[MACE-MPA-0+D3(BJ) (machine-learned potential)] Nb2TaRb3O9 (#8): cell volume per atom = 13.8 Å^3/atom
[optB88-vdW] lonsdaleite-type Sn: cell volume per atom = 37.2 Å^3/atom; vs measured: Sn (I41/amd): volume = 27.05 Å³/atom (diffraction)
[PET-OMAD-S (machine-learned potential)] CrZr10Sb5 (#97): cell volume per atom = 21.0 Å^3/atom
[r²SCAN] GaSe (I4/mcm), +2.4% uniaxial strain along [110]: cell volume per atom = 24.1 Å^3/atom; vs measured: unstrained GaSe (P63/mmc): volume = 24.24 Å³/atom (diffraction)
[MACE-MPA-0 (machine-learned potential)] CeOTe (#216): cell volume per atom = 26.3 Å^3/atom
[GFN1-xTB (tight binding)] Ga2InN3 (#8): cell volume per atom = 14.2 Å^3/atom
[LDA] BNbO4 (I41/amd): cell volume per atom = 8.7 Å^3/atom; vs measured: volume = 8.81 Å³/atom (diffraction)
[PBEsol] Co2Ta (#227), -1% (111) biaxial strain: cell volume per atom = 12.0 Å^3/atom; vs measured: unstrained Co2Ta (Fd-3m): volume = 12.59 Å³/atom (diffraction)
[PET-OMAD-S (machine-learned potential)] Ti2Au2Rb2PN3 (#42): cell volume per atom = 23.4 Å^3/atom
[PBEsol] Sn2Si7C (#1) (remark: doubtful: it relaxed to a cell whose proportions differ from the given one's by over 8%): cell volume per atom = 19.9 Å^3/atom
[PBEsol] ordered GeS1.75Se0.25 (#160): cell volume per atom = 19.5 Å^3/atom
[PET-OMAD-S (machine-learned potential)] Al4CdO7 (#15), uniaxial [100] strain of -1.2%: cell volume per atom = 12.2 Å^3/atom